First-principles data

| Compound | Space group | System | Functional | Remark | Result | expt. |
|---|---|---|---|---|---|---|
| PdS2 | Pa-3 | on the lattice of PdSe2 | DFT-LDA | - | DOS near E$_{F}$ (about ±0.4 eV) 0.600 states/eV per atom | - |
| Ag5SnPbO6 | P312 | -2.25% uniaxial strain along [11-20], other dimensions held | GGA-PBE | - | DOS near E$_{F}$ (about ±0.4 eV) 0.123 states/eV per atom; energy difference ΔE with respect to the unstrained lattice 3.050 meV/atom; applied uniaxial stress (σ > 0 for tension) -2.939 GPa | - |
| NbMnC | Pnc2 | +1.2% uniaxial strain along [001] | GGA-PBEsol | - | DOS near E$_{F}$ (about ±0.4 eV) 0.684 states/eV per atom; spin polarization around the Fermi energy 18.32 %; largest atomic spin magnetic moment 1.571 μB; energy difference ΔE with respect to the unstrained lattice 1.035 meV/atom; applied uniaxial stress (σ > 0 for tension) 2.649 GPa | - |
| MoN$_{2}$W | P$\bar{6}$m2, no. 187 | +1.2% biaxial strain in the (0001) plane | vdW-DF-C09 | - | DOS near E$_{F}$ (about ±0.4 eV) 0.452 states/eV per atom | - |
| Ge$_{2}$LaMn$_{2}$ | I4/mmm, no. 139 | spins ferromagnetic | revPBE | - | DOS near E$_{F}$ (about ±0.4 eV) 0.649 states/eV per atom; spin polarization around the Fermi energy -23.04 %; largest atomic spin magnetic moment 2.036 μB | Ge2LaMn2 (ThCr2Si2-type tetragonal, I4/mmm): ordered moment = 3.13 μB (for Mn, 28 K, powder neutron diffraction) |
| Ti2Cr2AlN3 | P63mc | -3% biaxial strain in the (0001) plane | GGA-PBE | - | DOS near E$_{F}$ (about ±0.4 eV) 0.534 states/eV per atom; energy difference ΔE with respect to the unstrained lattice 27.04 meV/atom; average in-plane stress (σ$_{xx}$ + σ$_{yy}$)/2 (tensile > 0) -13.33 GPa | - |
| Hf$_{3}$MoN$_{6}$WZr | R3, no. 146 | +1.2% biaxial strain in the (0001) plane | GGA-PBEsol | - | DOS near E$_{F}$ (about ±0.4 eV) 0.418 states/eV per atom; energy difference ΔE with respect to the unstrained lattice 5.326 meV/atom; average in-plane stress (σ$_{xx}$ + σ$_{yy}$)/2 (tensile > 0) 6.193 GPa | - |
| OV | I4/mmm, no. 139 | +3.6% shear strain between [110] and [001] | DFT-LDA | - | DOS near E$_{F}$ (about ±0.4 eV) 0.799 states/eV per atom; largest atomic spin magnetic moment 1.411 μB; energy difference ΔE with respect to the unstrained lattice -2.132 meV/atom; shear stress σ$_{s}$ -2.167 GPa | - |
| NbSi7C4Ge4 | P3m1 | - | DFT-LDA | - | DOS near E$_{F}$ (about ±0.4 eV) 0.298 states/eV per atom | - |
| CuGa$_{8}$Lu$_{2}$ | P4/mmm, no. 123 | - | GGA-PBE | - | DOS near E$_{F}$ (about ±0.4 eV) 0.372 states/eV per atom; Voigt–Reuss–Hill shear modulus 33.78 GPa; modulus of elasticity (Hill average) 87.30 GPa; C11 116.8 GPa; C12 39.46 GPa; C13 49.45 GPa | - |
| TaHfW2N4 | Pmm2 | Pmm2 order with 67% unlike pairs | rSCAN | - | DOS near E$_{F}$ (about ±0.4 eV) 0.237 states/eV per atom | - |
| PdCo11 | Pmm2 | at 10 GPa | DFT-LDA | - | DOS near E$_{F}$ (about ±0.4 eV) 1.128 states/eV per atom; spin polarization around the Fermi energy -21.09 %; largest atomic spin magnetic moment 1.586 μB | - |
| C$_{4}$Ta$_{3}$V | P2$_{1}$/m, no. 11 | -2% biaxial strain in the (001) plane | LAK | - | DOS near E$_{F}$ (about ±0.4 eV) 0.344 states/eV per atom | - |
| N$_{2}$NbTi | C2/m, no. 12 | - | GGA-PBE | - | DOS near E$_{F}$ (about ±0.4 eV) 0.430 states/eV per atom | - |
| AsITa | P$\bar{6}$m2, no. 187 | on the lattice of TaPI | r2SCAN+D3(BJ) | - | DOS near E$_{F}$ (about ±0.4 eV) 0.656 states/eV per atom | - |
| MnS$_{2}$ | Pa$\bar{3}$, no. 205 | on the lattice of MnSe2 | DFT-LDA | - | DOS near E$_{F}$ (about ±0.4 eV) 0.955 states/eV per atom; spin polarization around the Fermi energy -62.14 %; largest atomic spin magnetic moment 1.380 μB | unstrained MnS2 (Pa-3): ordered moment = 5 μB (for Mn, 4.2 K) |
| AgO2 | Fd-3m | - | GGA-PBE | doubtful | DOS near E$_{F}$ (about ±0.4 eV) 1.070 states/eV per atom | - |
| Ag$_{2}$LiSn | Pm$\bar{3}$m, no. 221 | - | DFT-LDA | doubtful | DOS near E$_{F}$ (about ±0.4 eV) 0.222 states/eV per atom | - |
| HfNb3O8 | Cm | on the lattice of HfTi3O8 | revPBE | - | DOS near E$_{F}$ (about ±0.4 eV) 0.335 states/eV per atom | - |
| ReMo3S8 | Pmm2 | +1.5% uniaxial deformation along [010], cell otherwise fixed | GFN1-xTB (tight binding) | doubtful: it relaxed to a cell whose proportions differ from the given one's by over 8% | DOS near E$_{F}$ (about ±0.4 eV) 0.230 states/eV per atom; energy difference ΔE with respect to the unstrained lattice 0.903 meV/atom; applied uniaxial stress (σ > 0 for tension) 1.068 GPa | - |
| Ti2TaNbO8 | Pnc2 | - | DFT-LDA | doubtful | DOS near E$_{F}$ (about ±0.4 eV) 0.560 states/eV per atom | - |
| Al4Hf3C6 | R-3m | -0.75% biaxial strain in the (0001) plane | GGA-PBEsol | - | DOS near E$_{F}$ (about ±0.4 eV) 0.140 states/eV per atom; energy difference ΔE with respect to the unstrained lattice 2.093 meV/atom; average in-plane stress (σ$_{xx}$ + σ$_{yy}$)/2 (tensile > 0) -3.858 GPa | - |
| LiMn$_{2}$O$_{3}$ | C2/c, no. 15 | +1% biaxial strain in the (100) plane | GGA-PBEsol | not the ground state | DOS near E$_{F}$ (about ±0.4 eV) 0.367 states/eV per atom; spin polarization around the Fermi energy -13.33 %; largest atomic spin magnetic moment 3.603 μB; energy difference ΔE with respect to the unstrained lattice 1.750 meV/atom; average in-plane stress (σ$_{xx}$ + σ$_{yy}$)/2 (tensile > 0) 2.949 GPa | - |
| HgMgTe$_{10}$ | C2/m, no. 12 | at 4 GPa | optB88-vdW | - | DOS near E$_{F}$ (about ±0.4 eV) 0.390 states/eV per atom | - |
| W3MoS2Te6 | Pm | +2% biaxial strain in the (001) plane, other dimensions held | GGA-PBEsol | - | DOS near E$_{F}$ (about ±0.4 eV) 0.334 states/eV per atom | - |
| B$_{2}$NSb | Amm2, no. 38 | - | PBE+D3(BJ) | - | DOS near E$_{F}$ (about ±0.4 eV) 0.273 states/eV per atom | - |
| AgCdC12 | P6/mmm | - | r²SCAN | - | DOS near E$_{F}$ (about ±0.4 eV) 0.076 states/eV per atom | - |
| Ge$_{3}$Mo$_{5}$ | I4/mcm, no. 140 | +1.6% biaxial strain in the (001) plane | r²SCAN | - | DOS near E$_{F}$ (about ±0.4 eV) 0.606 states/eV per atom; energy difference ΔE with respect to the unstrained lattice 10.54 meV/atom; average in-plane stress (σ$_{xx}$ + σ$_{yy}$)/2 (tensile > 0) 6.872 GPa | - |
| SbB5N6 | Amm2 | on the lattice of AlB5N6 | GFN1-xTB (tight binding) | doubtful: it relaxed to a cell whose proportions differ from the given one's by over 8% | DOS near E$_{F}$ (about ±0.4 eV) 0.334 states/eV per atom | - |
| CoIr$_{3}$ | Cmmm, no. 65 | - | TPSS | - | DOS near E$_{F}$ (about ±0.4 eV) 1.105 states/eV per atom; largest atomic spin magnetic moment 1.429 μB | - |
| AsCr$_{2}$ | P4/nmm, no. 129 | +1% biaxial strain in the (001) plane | r²SCAN | doubtful | DOS near E$_{F}$ (about ±0.4 eV) 0.843 states/eV per atom; largest atomic spin magnetic moment 2.458 μB | AsCr2 (P4/nmm): ordered moment = 1.34 μB (for Cr, the larger of two sites' moments, by neutron diffraction, on single crystals and powders) |
| SeSn$_{4}$Te$_{7}$ | Pm, no. 6 | - | r2SCAN+rVV10 | - | DOS near E$_{F}$ (about ±0.4 eV) 0.374 states/eV per atom | - |